Crystal, Space group, Case, Method, Result, experiment
Zr2TiSi6, C222, -, PET-OMat-S (machine-learned potential), bulk modulus 124 GPa, -
CdSnZn2Te4, C2/m, -, hybrid DFT (HSE06), bulk modulus 54 GPa, -
NbIrPb, F-43m, -, PET-MAD-S 1.6 (machine-learned potential), lowest zone-center optical phonon frequency (negative if imaginary) 159.2 cm-1, -
Cu2HgPbTe4, I-42m, -, r2SCAN+SOC, formation energy -0.16 eV atom⁻¹, -
Sc4PN3, Pm-3m, -, HISS, calculated bandgap 0.28 eV, -
CdAsSe3, R-3, on the lattice of CdPSe3, rVV10, calculated smallest direct gap 0.647 eV, -
VB2F8, C2/m, -, rVV10, formation energy -2.77 eV atom⁻¹, -
CrSi2, Fddd, +1% biaxial strain in the (001) plane, PET-OMat-S (machine-learned potential), cell volume per atom 12.0 Å³/atom, unstrained CrSi2 (P6422): volume = 12.02 Å³/atom (diffraction)